{"formula": "Ge1 K2 Mg1 S4", "sg": "C2, No. 5", "case": "(100) face, 7.1 Å film", "xc": "GW (G₀W₀@PBE)", "calculated electronic band gap [eV]": 5.1}
{"formula": "Mg1 O4 V2", "sg": "I41/amd, No. 141", "case": "Cr atom occupying a vanadium lattice site, 1 in 8", "xc": "PBEsol", "remark": "doubtful: the cell isn't fully relaxed", "DOS within ~0.4 eV of E_F [states/eV per atom]": 0.622, "electron spin polarization in an energy window around E_F [%]": -4.43, "net spin magnetisation per cell [μB]": 1.048, "maximum spin magnetic moment on a single atom [μB]": 2.381}
{"formula": "MgPtPd4", "sg": "Cmmm", "case": "neutral Pd vacancy (site 1 of 2), 36-atom cell", "xc": "BEEF-vdW", "DOS within ~0.4 eV of E_F [states/eV per atom]": 0.931}
{"formula": "F6 Ta1 Tl1", "sg": "Fm-3m, No. 225", "case": "(001) face, 9.4 Å film", "xc": "HISS", "calculated direct band gap [eV]": 7.437}
{"formula": "In1 Ni1 Se3 Zr1", "sg": "Cmcm, No. 63", "case": "neutral Ni vacancy, 36-atom cell", "xc": "r2SCAN", "average nearest-neighbor outward relaxation at the defect site [Å]": 0.037, "maximum host-atom displacement [Å]": 0.178}
{"formula": "ordered Ba0.25Ca0.75Se", "sg": "P4/mmm, No. 123", "case": "(110) face, 12.2 Å film", "xc": "PBEsol", "ionization energy [eV]": 4.3}
{"formula": "C3 Si2 W1", "sg": "P3m1, No. 156", "case": "N atom occupying a C lattice site (next to 4 Si), 1 in 12", "xc": "PBEsol", "DOS within ~0.4 eV of E_F [states/eV per atom]": 0.359}
{"formula": "LaZn5Ga2", "sg": "Immm", "xc": "PBEsol", "remark": "without LO-TO splitting", "maximum zone-center phonon frequency (no LO-TO splitting) [cm-1]": 249}
{"formula": "C3 Si2", "sg": "Cm, No. 8", "case": "neutral C vacancy (site 2 of 6), 50-atom cell", "xc": "HSE12", "calculated ε(lowest unoccupied) − ε(highest occupied) [eV]": 0.754}
{"formula": "Bi1 Sn2 Sr2", "case": "(110) surface slab, about 9 Å thick (on the ordered crystal's own axes)", "xc": "PBEsol", "DOS within ~0.2 eV of E_F [states/eV per atom]": 0.635}
{"formula": "Yb2Sn", "sg": "P63/mmc", "xc": "r2SCAN", "unit cell dimension a [Å]": 5.279, "unit-cell edge length c [Å]": 6.976, "measured": "a = 5.371, c = 7.063 Å (diffraction)"}
{"formula": "Fe3 Mn1 Ni3 Pt1", "sg": "Imm2, No. 44", "xc": "r2SCAN", "average volume per atom [Å^3/atom]": 12}
{"formula": "Hf2 Mg1 S4", "sg": "C2/m, No. 12", "case": "(110) face, 10.2 Å film", "xc": "r2SCAN", "work function [eV]": 4.1}
{"formula": "Al1 Ga3 In1 P5", "sg": "Imm2, No. 44", "case": "(100) face, 7.8 Å film", "xc": "MS0", "ionization energy [eV]": 5.5}
{"formula": "weissbergite (TlSbS2)", "sg": "P-1", "case": "As substituting for S (site 4 of 4), 1 in 16", "xc": "PBEsol", "calculated widest band gap in the vicinity of the Fermi level [eV]": 0.490, "calculated ε(lowest unoccupied) − ε(highest occupied) [eV]": 0.000, "measured": "undoped TlSbS2 (P-1): band gap = 1.67 eV (direct)"}
{"formula": "F5 Pd1 Tl2", "sg": "P4/mmm, No. 123", "case": "neutral F vacancy (1-fold site), 32-atom cell, from the pure elements", "xc": "PBEsol", "remark": "doubtful", "formation energy [eV]": 2.7}